Computed values

hybrid DFT (HSE06) gives an O_i× center in fluorite CeO2 (calculated in a cell of 24 atoms) a computed widest gap near the Fermi level of 3.277 eV and a computed gap between filled and empty levels of 3.277 eV. Measurements on undoped CeO2 (fluorite, Fm-3m) find a band gap of 3.25 eV (powder, diffuse reflectance). DFT-PBEsol predicts that monoclinic TiMoS4 (Cm, monoclinic) has a density of states within about 0.4 eV of the Fermi level of 0.292 states/eV per atom. DFT-PBEsol predicts that a (0 0 1)-oriented orthorhombic BaAg2SnSe4 surface (I222, orthorhombic) (t_film = 12.9 Å) (remark: doubtful: it includes the strain energy of another functional's geometry) has a surface energy of 0.31 J/m². DFT-PBEsol predicts that the (11-20) surface of PdTeSe (P3m1) (7.8 Å film) has a mean distance to the nearest neighbour of 2.552 Å, a distance between the film's outermost nuclei of 6.168 Å and a shortest distance between two atoms of 2.513 Å. DFT (LDA) gives a two-dimensional (2D) nanosheet of monoclinic HfZr2SnSe8 (C2/m, monoclinic) (layer count 1) an electron affinity of 5.84 eV. DFT-PBEsol gives the (0001) surface of α-quartz SiO2 (P3221) (5.5 Å film) an ionization energy of 8.34 eV. In the lab, SiO2 (amorphous) shows an ionisation energy of 9.4 eV. DFT-PBE gives a (0 0 1)-oriented monoclinic ZrO2 surface (P21/c, monoclinic) (t_film = 7.8 Å) (remark: doubtful: it includes the strain energy of another functional's geometry) a surface energy of 1.13 J/m². As measured, ZrO2 (monoclinic, P21/c) has a mean surface energy of 1.9 J/m² (surface enthalpy, derived from calorimetric data). DFT (LDA) gives a neutral Br-on-I antisite in Rb2BrI (P4/mmm) (32-atom cell) a computed widest gap near the Fermi level of 3.688 eV and a computed gap between filled and empty levels of 3.688 eV.